First-principles data

Sm2O3 (C2/m, #12) | r2SCAN meta-GGA | cell volume per atom: 14.9 Å3/atom [experimental value: volume = 14.97 Å³/atom (diffraction)]